Calculated properties

At the HSE06 level, MnMg3S4 in P-43m shows a largest local moment of 4.34 μB, a volume magnetization μ0M of 0.00 T and a magnetic energy difference ΔE = E_other − EFM (lowest-energy other order) of -3 meV per magnetic atom.
At the r2SCAN level, a (010)-oriented surface of FeB-type thorium monosilicide shows an E_vac − EF of 2.90 eV.
At the r2SCAN level, RbSrCO3F in P-6m2 shows a modulus of rigidity of 25 GPa and an E of 63 GPa.
According to r2SCAN, the (01-18) surface of HfTi2MnCo8 in R3m has a specific surface energy of 2.58 J m⁻².
At the r2SCAN level, Co2Ca3O7 in Cmc21 shows a formation enthalpy of -2.18 eV per atom.
According to PBEsol+DMFT at 600 K, paramagnetic, Ir2ScO6 in P42/mnm (double counting: following, bands: pbesol, kelvin: 600) has a paramagnetic DMFT band gap of 0.0 eV, a ratio of the DMFT effective mass to the band mass of 1.35, an electronic specific heat coefficient γ per formula unit from dynamical mean-field theory of 14.7 mJ/(mol K²), a DMFT long-time local moment along one axis in the paramagnetic state, maximum over sites of 0.30 μB and a maximum root-mean-square z component of the instantaneous local moment in DMFT of 1.45 μB.
According to r2SCAN, a (321)-oriented surface of TlSe-type GaInTe2 has a specific surface energy of 0.21 J m⁻².
According to r2SCAN, a (110)-oriented surface of Zn5V4 in I4/mmm has a specific surface energy of 1.66 J m⁻².
According to r2SCAN, U2Ca3Na6O12 in C2 has a density of 4.72 g/cm3, an energy relative to competing phases of 37 meV/atom and an atomisation energy per atom of 5.29 eV per atom.
According to r2SCAN, a (102)-oriented surface of KSCN (potassium sulfocyanide) in Pbcm has a specific surface energy of 0.17 J m⁻².
According to r²SCAN+rVV10, SnGe3Te4 in Pm-3m has a modulus of rigidity of 41.4 GPa and an E of 98 GPa. In the lab, SnGe3Te4 (alloy, R3m) shows a shear modulus of 16.5 GPa (resonant ultrasound spectroscopy at room temperature) and a Young's modulus of 42.9 GPa (resonant ultrasound spectroscopy at room temperature).
According to HSE06, IrSc2O6 in P321 has a largest local moment of 1.23 μB, a volume magnetization μ0M of 0.00 T and a magnetic energy difference ΔE = E_other − EFM (lowest-energy other order) of -24 meV per magnetic atom.
At the a test of r²SCAN's magnetic order (no splitting calculated) level, Gd4CaO7 in P-1 (remark: not an altermagnet) shows a mean AM spin splitting at the HSE06 level of 0.000 eV.
At the r2SCAN level, the (10-14) surface of BaSrO2 in R-3m shows an E_vac − E_VBM of 3.50 eV.
At the PBEsol level, the (0001) surface of Th2NbB6C3 in P6/mmm shows an E_vac − EF of 3.01 eV.
At the r2SCAN level, the (110) surface of Tl2HgSnSe4 in I-42m shows an E_vac − E_VBM of 4.70 eV.
At the r2SCAN level, the (331) surface of Fe2CoGa in F-43m shows a specific surface energy of 2.12 J m⁻².
At the AFQMC on cohesion (with the RPA's size correction) level, chalcopyrite BeSiAs2 in I-42d shows an AFQMC atomization energy per atom of 3.853 eV per atom and a correlation share of E_coh of 43 %.
According to G0W0 from r²SCAN (with r²SCAN's spin-orbit coupling added), rhombohedral germanium(II) selenide has a calculated lowest direct G₀W₀ quasiparticle gap including SOC of 0.76 eV and a lowest direct bandgap relative to the fundamental bandgap (one-shot GW with spin-orbit interaction) of 0.13 eV.
At the HSE06+D3 level, Cd5SeS4 in R3m shows a formation enthalpy of -0.73 eV per atom.
According to r2SCAN, Ti5GeSi2 in Cmcm has a density of 4.91 g/cm3, an energy relative to competing phases of -2 meV/atom, an atomisation energy per atom of 5.37 eV per atom and a DOS(EF) of 0.50 per eV per atom.
According to r2SCAN, a (10-10)-oriented surface of Zn3Ni2Ca in P6/mmm (spin polarisation off) has a specific surface energy of 1.29 J m⁻².
According to r2SCAN, GaY2S in Cmcm has a density of 5.16 g/cm3, an energy relative to competing phases of 4 meV/atom, an atomisation energy per atom of 5.05 eV per atom and a DOS(EF) of 0.39 per eV per atom.
At the r²SCAN+rVV10 level, Ca4Se3Cl2 in C2/m shows a total magnetic moment per atom of 0.00 Bohr magnetons per atom.